formula & symmetry & system & theory & result & expt. \\
\hline
monoclinic Ni1 Si8 Ti7 & Pm, no. 6 & under biaxial strain of -2.25% in the (001) plane & PBEsol & cell parameter a 6.178 Å; lattice parameter b 3.548 Å; cell length c 10.13 Å; density ρ 4.631 g/cm3; mean nearest-neighbor separation 2.424 Å; minimum first-shell coordination distance d_min of Ni 2.260 Å & - \\
SnGeSeS3 & P1 & - & PBEsol & cell parameter a 5.685 Å; lattice parameter b 5.787 Å; cell length c 6.229 Å; density ρ 3.861 g/cm3; mean nearest-neighbor separation 2.286 Å & - \\
rhombohedral Al1 Bi1 La1 O6 Sc1 & R3, no. 146 & ε_[1-100] = -1.2%, uniaxial & PBE & cell parameter a 5.729 Å; cell length c 13.95 Å; density ρ 6.427 g/cm3; mean nearest-neighbor separation 2.043 Å; minimum first-shell coordination distance d_min of Sc 2.102 Å; longest Sc bond length in the first coordination shell 2.227 Å & - \\
triclinic As1 Li1 Mn1 O5 & P-1, no. 2 & - & PBE+U & cell parameter a 5.240 Å; lattice parameter b 5.452 Å; cell length c 7.001 Å & - \\
IrCoGeSi & P21 & -1.5% biaxial strain in the (001) plane & PBE & cell parameter a 4.637 Å; lattice parameter b 4.588 Å; cell length c 4.896 Å; density ρ 11.22 g/cm3; mean nearest-neighbor separation 2.378 Å; minimum first-shell coordination distance d_min of Si 2.370 Å & - \\
CuAlCr4S8 & F-43m & at 12 GPa & PBEsol & cell parameter a 9.518 Å; density ρ 4.275 g/cm3; mean nearest-neighbor separation 2.215 Å; minimum first-shell coordination distance d_min of Al 2.201 Å; longest Al bond length in the first coordination shell 2.201 Å; (V − V_0)/V_0 -9.151 % & CuAlCr4S8 (F-43m) at ambient pressure: a = 9.941 Å (300 K, synchrotron powder XRD) \\
tetragonal Al1 Ga1 P2 & P-4m2, no. 115 & - & LDA & cell parameter a 3.834 Å; cell length c 5.419 Å; density ρ 3.307 g/cm3; mean nearest-neighbor separation 2.346 Å & - \\
tetragonal O3 Sn2 Zn1 & P4mm, no. 99 & - & rev-vdW-DF2 & cell parameter a 3.873 Å; cell length c 14.03 Å; density ρ 5.537 g/cm3; mean nearest-neighbor separation 2.129 Å & - \\
rhombohedral Sb & R-3m, no. 166 & at p = 4 GPa & PBE & cell parameter a 4.297 Å; cell length c 10.86 Å; density ρ 6.987 g/cm3; mean nearest-neighbor separation 2.928 Å; minimum first-shell coordination distance d_min of Sb 2.928 Å; longest Sb bond length in the first coordination shell 2.928 Å & Sb (R-3m) at ambient pressure: a = 4.308, c = 11.274 Å (diffraction); Sb (grey, R-3m) at ambient pressure: density = 6.69 g/cm³ \\
KEuPd5Cu5 & Cmm2 & +0.75% biaxial strain in the (001) plane & PBEsol & cell parameter a 5.457 Å; lattice parameter b 9.121 Å; cell length c 8.036 Å; density ρ 8.642 g/cm3; mean nearest-neighbor separation 2.591 Å; minimum first-shell coordination distance d_min of Eu 3.069 Å & - \\
tetragonal Cd1 Hg1 S2 & P-4m2, no. 115 & - & PBEsol & cell parameter a 4.148 Å; cell length c 5.841 Å; density ρ 6.230 g/cm3; mean nearest-neighbor separation 2.532 Å & - \\
orthorhombic Ge2 Ru1 & Cmce, no. 64 & under biaxial strain of -1% in the (001) plane & r2SCAN & cell parameter a 11.70 Å; lattice parameter b 5.667 Å; cell length c 5.816 Å; density ρ 8.483 g/cm3; mean nearest-neighbor separation 2.523 Å; minimum first-shell coordination distance d_min of Ge 2.466 Å & - \\
orthorhombic Al1 Fe2 In1 Sc4 & Pmmm, no. 47 & under biaxial strain of +2.4% in the (010) plane & PBE & cell parameter a 3.294 Å; lattice parameter b 6.337 Å; cell length c 7.170 Å; density ρ 4.808 g/cm3; mean nearest-neighbor separation 2.816 Å; minimum first-shell coordination distance d_min of Fe 2.718 Å & - \\
monoclinic Bi1 Br2 Cu1 I2 & P2/m, no. 10 & at p = 4.5 GPa & PBE+D3(BJ) & cell parameter a 6.145 Å; lattice parameter b 3.944 Å; cell length c 6.848 Å; density ρ 6.875 g/cm3; mean nearest-neighbor separation 2.787 Å; minimum first-shell coordination distance d_min of I 2.716 Å & - \\
hexagonal Fe3 Ge1 Mn3 Sn1 & P-6m2, no. 187 & at p = 2.5 GPa & PBEsol & cell parameter a 5.207 Å; cell length c 4.137 Å; density ρ 8.952 g/cm3; mean nearest-neighbor separation 2.478 Å; minimum first-shell coordination distance d_min of Ge 2.593 Å; longest Ge bond length in the first coordination shell 2.607 Å & - \\
rhombohedral Mo1 N2 Zr1 & R-3m, no. 166 & under biaxial strain of -1.5% in the (10-10) plane & PBE & cell parameter a 3.231 Å; cell length c 14.81 Å; density ρ 8.146 g/cm3; mean nearest-neighbor separation 2.214 Å; minimum first-shell coordination distance d_min of Zr 2.225 Å; longest Zr bond length in the first coordination shell 2.246 Å & - \\